FeSnF6 (R-3): theory against experiment

### Lattice constant c
| source | value | notes |
|---|---|---|
| r2SCAN meta-GGA | 14.08 Å | calculated |
| measured | 14.063 Å | diffraction |

### Volume
| source | value | notes |
|---|---|---|
| DFT (PBEsol) | 14.23 Å³/atom | calculated |
| PET-OMat-S (machine-learned potential) | 15.14 Å³/atom | calculated |
| vdW-DF | 13.66 Å³/atom | calculated |
| r2SCAN meta-GGA | 13.74 Å³/atom | calculated |
| r2SCAN+rVV10 | 13.04 Å³/atom | calculated |
| DFT (PBE) | 15.31 Å³/atom | calculated |
| measured | 14.09 Å³/atom | diffraction |

### Lattice constant a
| source | value | notes |
|---|---|---|
| r2SCAN meta-GGA | 5.202 Å | calculated |
| measured | 5.27 Å | powder |